First-principles data

formula	space group	system	functional	remark	E_f [eV/atom]	measured
GeBiGaS4	I-4m2	-	PBE	-	-0.20	-
In5P3As2	No. 119	-	PET-OMAD-S+D3(BJ) (machine-learned potential)	-	-0.14	-
BiInCu3Ni3	No. 6	-	PBE	doubtful: it includes the strain energy of another functional's geometry	0.08	-
MgKSb	No. 129	-	PW91	-	-0.66	-
Ga9Co3Sc2	No. 63	-	PBE	-	-0.45	-
fluorite-type lanthanum dihydride	-	initial space group I4/mmm	PBE+D4	-	-0.74	formation enthalpy = -208 kJ/mol (roughly)
Sn8AuNi	No. 21	-	vdW-DF-cx	-	-0.10	-
In4Cu7Ni	No. 164	-	revTPSS	doubtful: it includes the strain energy of another functional's geometry	0.01	-
Ge2SbGaS5	P3m1	-	LDA	-	-0.43	-
SnGe	No. 194	-	PBE	-	0.20	-
PtTaTe4	No. 10	-	r²SCAN	doubtful: it includes the strain energy of another functional's geometry	-0.29	-
CoGe (cobalt monogermanide)	No. 194	-	PBEsol	-	0.23	-
Au2BaO4	No. 88	-	PBEsol	-	-1.05	-
MoCo	No. 221	-	optB88-vdW	-	0.26	-
Mn6CdGaC2	P4/mmm	-	SevenNet-0 (machine-learned potential)	-	-0.07	-
SiGeN2O	No. 4	-	PBEsol	-	-1.14	-